DFT results

| formula | symmetry | system | functional | remark | result | measured |
|---|---|---|---|---|---|---|
| Ga2In2Se3Te | Pm | - | PET-MAD-S 1.6+D3(BJ) (machine-learned potential) | - | arithmetic mean of the Voigt and Reuss shear moduli 15.92 GPa; Hill Young's modulus EH 39.80 GPa; polycrystalline Poisson's ratio ν (Hill average) 0.250 | - |
| PtS4Sn | C2/m | 2D slab, 1L | LDA (VWN) | - | calculated E_gap 1.10 eV | - |
| BiSi3 | Im-3m | - | RPBE | - | calculated E_gap 0.00 eV | - |
| FeMnNi | P3m1 | (11-20) surface plane, 3.6 Å thick layer | MACE-MPA-0 (machine-learned potential) | - | specific surface energy 2.26 J m⁻² | - |
| Li2VO2F | C2/m | (100) surface, 8.8 Å film | DFT (PBE) | - | work function 3.15 eV | - |
| GeSi7Sn2 | Imm2 | neutral silicon vacancy (V_Si) (site 3 of 7), 30-site supercell, all Δμ = 0 relative to the elemental phases | r2SCAN meta-GGA | - | formation enthalpy 1.84 eV | - |
| CGe2O2 | I-4m2 | fluorine-on-oxygen substitution (F_O), ε_biaxial = -0.5%, strain plane (001) in the ordered-cell basis, doping level 1/10 | PBE+D3(BJ) | - | ΔE_sub 0.66 eV | - |
| L12 Fe3Pt | Pm-3m | (111) surface plane, 4.2 Å thick layer | DFT (PBE) | - | work function 4.71 eV | - |
| YSc2In2N5 | Imm2 | (010) surface, 6.9 Å film | r2SCAN meta-GGA | - | ionization potential (IP) 4.01 eV | - |
| CuI (copper(I) iodide) | P4/nmm | 2D slab, 1L | GLLB-SC | doubtful | mh* (harmonic average over directions) 0.640 m0 | - |
| NbO6Pb2Sc | Amm2 | neutral lead vacancy (V_Pb), 30-atom host supercell | HSE06 hybrid DFT | - | calculated widest gap in the density of states around EF 2.007 eV; calculated energy gap between occupied and unoccupied states 1.447 eV | undoped NbO6Pb2Sc (alloy, Pm-3m): band gap = 3.2 eV (optical absorption edge) |
| NbP2Ta | Pc | - | DFT (PBEsol) | - | lattice parameter along the a axis 4.688 Å; b 4.688 Å; cell length c 6.111 Å | - |
| MgSbSe3 | R-3 | 2D slab, 1L | PBE+D3 | doubtful: it includes the strain energy of another functional's geometry | heat of formation -0.44 eV per atom | - |
| theta-alumina | C2/m | (001) surface plane, 5.5 Å thick layer | PET-OMAD-S (machine-learned potential) | - | specific surface energy 1.12 J m⁻² | Al2O3 (phase not stated): mean surface energy = 0.905 J/m² (face) |
| PbSi5 | P3m1 | - | r2SCAN meta-GGA | - | lattice parameter along the a axis 4.001 Å; cell length c 9.899 Å | - |
| HoS (holmium monosulfide) | Fm-3m | - | DFT (PBEsol) | - | density of states N(E) averaged over approximately EF ± 0.2 eV 8.094 states/eV per atom; mean Fermi velocity ⟨vF⟩ 0.324 10⁵ m/s; spin polarization near EF -97.23 %; largest on-site spin moment 3.408 Bohr magnetons | - |
| Au2In3Sn | R3m | (11-20) surface, 9.3 Å film | DFT (PBE) | - | work function 4.21 eV | - |
| HfO4Sn | Cmmm | (100) surface plane, 6.7 Å thick layer | HSE06@PBE | - | E_vac − E_CBM 5.39 eV | - |
| CoSi4Ti | Amm2 | (010) surface plane, 3.5 Å thick layer | r2SCAN meta-GGA | - | density of states N(E) averaged over approximately EF ± 0.2 eV 0.614 states/eV per atom | - |
| 1T-SnSe2 | P-3m1 | sheet, 2 layers | DFT-LDA | - | cleavage energy Ecl 0.30 J m⁻² | - |
| orthorhombic lanthanum scandate | - | (001) surface plane, 8.5 Å thick layer | DFT (PBEsol) | - | mean nearest-neighbor separation 2.107 Å; vertical distance between the film's topmost and bottommost nuclei 7.296 Å; shortest nearest-neighbor distance 1.974 Å | - |
| Mo2Se3Te | P3m1 | Bi substituting for Se (site 2 of 3), 1 in 12 | DFT-LDA | doubtful | total spin moment ms of the cell 0.003 Bohr magnetons; largest on-site spin moment 0.000 Bohr magnetons | - |
| GaInN4ScY | Pmm2 | - | RPBE | doubtful: it includes the strain energy of another functional's geometry | heat of formation -0.61 eV per atom | - |
| Be2GaTi3 | P-3m1 | (10-10) surface plane, 14.6 Å thick layer | DFT (PBEsol) | - | work function 3.60 eV | - |
| high-temperature tetragonal niobium oxyphosphate | - | silicon-on-phosphorus substitution (Si_P), substitution level 1/4 | DFT (PBE) | doubtful: the moment doesn't fit the electron count, so bands are partly filled on this k-mesh | total spin moment ms of the cell 0.822 Bohr magnetons; largest on-site spin moment 0.051 Bohr magnetons | - |
| rock-salt aluminum nitride | - | selenium-on-nitrogen substitution (Se_N), substitution level 1/16 | r2SCAN meta-GGA | - | calculated widest gap in the density of states around EF 3.699 eV; calculated energy gap between occupied and unoccupied states 0.000 eV | undoped AlN (phase not stated): band gap = 6.2 eV (298 K, second group's measurement, ±0.1 eV, optical absorption) |
| LiNiO2 (lithium nickel oxide) | C2/m | (100) surface plane, 4.8 Å thick layer | PET-OMat-S (machine-learned potential) | - | specific surface energy 1.12 J m⁻² | - |
| MnS8Ta4 | P63/mmc | neutral manganese on the tantalum site (Mn_Ta) (site 2 of 2), 26-atom host supercell | optB86b-vdW | - | density of states N(E) averaged over approximately EF ± 0.4 eV 0.282 states/eV per atom; spin polarization near EF 28.02 %; total spin moment ms of the cell 8.901 Bohr magnetons; largest on-site spin moment 3.896 Bohr magnetons | - |
| HfPtS4 | P2/m | 2D slab, 1L | PBE+D3(BJ) | - | heat of formation -0.89 eV per atom | - |
| AlGaHgO4 | R3m | - | MACE-MPA-0 (machine-learned potential) | - | lowest zone-center optical phonon frequency (negative if imaginary) 43.71 cm⁻¹ | - |
| Li2ZrMoO6 | R3 | - | DFT (PBEsol) | - | lattice parameter along the a axis 5.237 Å; cell length c 14.04 Å | - |
| Mo2W | Fmmm | (010) surface plane, 11.1 Å thick layer | DFT (PBEsol) | - | work function 4.67 eV | - |